Simulation summary

Calculations on monoclinic Nb4CN3 (space group Pm) (-1% biaxial strain in the (100) plane) with DFT-PBE yield a theoretical E_gap of 0.0 eV.

Calculations on a two-dimensional structure of Sn2S3Se (on the lattice of Mo2S3Se) with DFT-PBE yield a theoretical E_gap of 0.0 eV.

Calculations on ZnCr2O4 (space group I41/amd) with PBEsol0 yield a theoretical E_gap of 5.0 eV.

Calculations on a two-dimensional structure of GaSbS3 with AM05 yield a theoretical E_gap of 1.2 eV.

Calculations on rhombohedral Ce2SnPbO6 (space group R3) with r2SCAN+rVV10 yield a theoretical E_gap of 1.3 eV.

With DFT-HSE06, we obtain for trigonal Al2NP (space group P3m1) a theoretical E_gap of 0.2 eV.

With HSE06@PBE, we obtain for orthorhombic HgInGaSe4 (space group Aem2) (at 0.5 GPa) a theoretical E_gap of 1.1 eV.

Calculations on hexagonal Ru5Ir (space group P-6m2) (+1.6% uniaxial strain along [1-100]) with DFT-r2SCAN yield a theoretical E_gap of 0.0 eV.

Calculations on BaCaTi2O6 (space group P4/mmm) (on the lattice of BaSrTi2O6) with WC yield a theoretical E_gap of 1.8 eV.

Calculations on wurtzite MgTe with HSE06@PBE yield a theoretical E_gap of 3.1 eV. Experiment gives it a band gap of 3.49 eV (β, wurtzite, direct).

Calculations on CaF2 (space group Pmc21) with HSE06@PBE yield a theoretical E_gap of 8.6 eV. As measured, CaF2 (Fm-3m) has a band gap of 12.0 eV (298 K).

Calculations on Li2ZrTeO6 (space group R3) (+1.6% biaxial strain in the (0001) plane, other dimensions held) with PBE0 yield a theoretical E_gap of 5.2 eV. Experiment gives unstrained Li2ZrTeO6 (R3) a band gap of 4.06 eV.

With DFT-PBE, we obtain for tetragonal MnFePt3Ni3 (space group P-4m2) (+3% biaxial strain in the (001) plane) a theoretical E_gap of 0.0 eV.

Calculations on trigonal Se (space group P3121) with PBE0+D4+SOC yield a theoretical E_gap of 1.5 eV. Experiment gives Se (P3121) a band gap of 1.8 eV (0 K).

With HSE06@PBE, we obtain for a sheet of Hf2PtS5Se (+2% uniaxial strain in its plane, at right angles to a shortest lattice vector) a theoretical E_gap of 1.8 eV.

With DFT-PBE, we obtain for monoclinic ZrTiSiGe (space group Pm) (at 4 GPa) a theoretical E_gap of 0.0 eV.

With HSE03, we obtain for orthorhombic RuTaO4 (space group Cmmm) a theoretical E_gap of 0.0 eV.

Calculations on gahnite (ZnAl2O4) (+3% biaxial strain in the (001) plane) with DFT-PBE yield a theoretical E_gap of 3.6 eV.

Calculations on orthorhombic Hf2RhGa (space group Pmmm) (on the lattice of Ti2RhGa) with DFT-PBEsol yield a theoretical E_gap of 0.0 eV.

Calculations on tetragonal SrCaO2 (space group P4/mmm) with DFT-r2SCAN yield a theoretical E_gap of 3.8 eV.

Calculations on monoclinic CdMnTe2 (space group Cm) with vdW-DF2 yield a theoretical E_gap of 0.9 eV. As measured, CdMnTe2 (alloy, F-43m) has a band gap of 2.2 eV (293 K, optical absorption edge).

With DFT-PBE, we obtain for cubic SnPb3 (space group Fm-3m) (on the lattice of ZnPb3) a theoretical E_gap of 0.0 eV.

Calculations on CdI2-type MgBr2 (space group P-3m1) (-0.5% biaxial strain in the (0001) plane) with GW (G₀W₀@PBE) yield a theoretical E_gap of 6.5 eV. When unstrained MgBr2 (P-3m1) is measured, the band gap is 8.2 eV.

Calculations on cubic perovskite CsHgF3 (space group Pm-3m) with HSE06+D3(BJ) yield a theoretical E_gap of 2.5 eV.

With DFT-PBEsol, we obtain for a two-dimensional structure of PbS (on the lattice of PbSe) a theoretical E_gap of 1.6 eV.

With DFT-PBEsol, we obtain for tetragonal Mg2CdZnO4 (space group P4/mmm) a theoretical E_gap of 0.2 eV.

Calculations on orthorhombic Al3PAs2 (space group Imm2) (+2% uniaxial strain along [100]) with PBEsol0 yield a theoretical E_gap of 2.7 eV.

With HSEsol, we obtain for tetragonal KGaSe2 (space group I-42d) a theoretical E_gap of 2.6 eV.

Calculations on rhombohedral Mg5Zn3O8 (space group R3m) (+1% biaxial strain in the (0001) plane) with DFT-PBE yield a theoretical E_gap of 1.8 eV.

Calculations on rhombohedral MgZnSe2 (space group R-3m) with PBE0 yield a theoretical E_gap of 2.0 eV.

Calculations on rhombohedral CdZn3O4 (space group R3m) (-1.5% biaxial strain in the (0001) plane) with DFT-r2SCAN yield a theoretical E_gap of 0.5 eV. In the lab, CdZn3O4 (alloy, P63mc) shows a band gap of 2.46 eV (film, near-band-edge luminescence).

With DFT (LDA), we obtain for orthorhombic ZrGe2SiO8 (space group Immm) a theoretical E_gap of 2.5 eV.